Crystal  Symmetry  Method  Cell volume per atom [Å³ per atom]  lab value
Cd2ZnS2Te  Cm  Stillinger-Weber (force field)  25.8  -
LaPd4Hg  F-43m  r2SCAN  18.8  -
TiAuIn  Cmcm  SG4  18.0  -
SrPS4  P-1  r2SCAN  25.7  -
Ga2SeSTe  Cc  WC  26.8  -
AgInSe2  R3m  r2SCAN  28.3  AgInSe2 (I-42d): volume 27.27 Å³/atom (diffraction)
NbNiCuAl  I-4m2  r²SCAN+rVV10  13.4  -
ZrSn2S5Se  Cm  rVV10  24.3  -
ZnAl2SiN4  I-42m  r2SCAN  10.3  -
Sn3GeSe4  Cmc2_1  r²SCAN+rVV10  26.4  -
Ce2CoNiN  P4/mmm  SevenNet-l3i5 (machine-learned potential)  17.4  -
TaRhAl2  P4/mmm  r2SCAN  14.8  -